Computed values

According to PET-MAD-S 1.6 (machine-learned potential), W2GeSi3 (Amm2) has a cell volume per atom of 13.8 A^3/atom.
At the GGA-PBEsol level, VPtNi (Pmmm) shows a cell volume per atom of 12.7 A^3/atom.
At the MACE-MPA-0 (machine-learned potential) level, LaLuN2 (P4/mmm) shows a cell volume per atom of 16.2 A^3/atom.
Measurements on PbS (Fm-3m) find a volume of 25.91 Å³/atom (150 K, diffraction). According to GGA-PBE, galena (PbS) (Fm-3m) has a cell volume per atom of 27.0 A^3/atom.
At the optB88-vdW level, Mg2GeSiN4 (Pc) shows a cell volume per atom of 11.6 A^3/atom.
At the MACE-MPA-0+D3(BJ) (machine-learned potential) level, Hf4Zr3TiS16 (P-3m1) shows a cell volume per atom of 21.5 A^3/atom.
According to DFT-LDA, SrSi6 (Cmcm) has a cell volume per atom of 18.6 A^3/atom.
According to r²SCAN, Si2SnGe (P-4m2) has a cell volume per atom of 24.3 A^3/atom.